Simulation summary

Calculations on the (11-20) surface of hexagonal WC (space group P-6m2) (5.8 Å film) with GGA-PBE yield a mean nearest-neighbour distance of 2.100 Å, a film thickness t from the outermost nuclear positions of 4.141 Å and a min. internuclear distance of 2.043 Å.
Calculations on paraelectric lithium metatantalate with WC yield an atomic volume of 10.6 A^3/atom. In experiments on LiTaO3 (R3c), the volume is 10.56 Å³/atom (diffraction).